Compound & Symmetry & Case & Method & Remark & Volume [Å³ per atom] & lab value \\
\hline
Hg7Se6Te & R3m & - & HSE06 & - & 30.3 & - \\
Mg3RhGa2 & Immm & - & HSE06 & doubtful: it relaxed to a cell whose proportions differ from the given one's by over 8% & 18.0 & - \\
Y2O2IBr & C2/m & - & rVV10 & - & 22.7 & - \\
BiMoN3 & Cmcm & (001)-plane biaxial strain: -3% & WC & - & 13.8 & - \\
Ba2Sn3O8 & C2/m & (001)-plane biaxial strain: +0.75% & HISS & - & 16.0 & - \\
Hf2SiPTe2 & P-4m2 & - & rev-vdW-DF2 & - & 22.5 & - \\
L12 NbRh3 & - & - & MS2 & - & 14.4 & volume 14.43 Å³/atom (diffraction) \\
SrCaNi2Ag2Si4 & C222 & - & AM05 & - & 17.2 & - \\
SbClBr2 & P1 & - & HSE06+D3(BJ) & - & 33.1 & - \\
HfZr4 & Immm & (010)-plane biaxial strain: -2% & PET-MAD-S 1.6 (machine-learned potential) & - & 22.4 & - \\
Ca2In2S5 & P-3m1 & (0001)-plane biaxial strain: -0.8% & HSE06+D3 & - & 25.0 & - \\
CaYPt2Cd & C2 & - & PET-OMAD-S (machine-learned potential) & - & 21.3 & - \\
Cs2Cd2F4BrCl & I4mm & - & PBEsol & - & 25.3 & - \\
Y3Ru2In & P4/mmm & - & PET-MAD-S 1.6 (machine-learned potential) & - & 21.7 & - \\
Ca4PbTe5 & I4/mmm & pressure: 0.5 GPa & r2SCAN & - & 32.7 & - \\
KBr2 & C2/m & - & PBEsol & - & 40.6 & - \\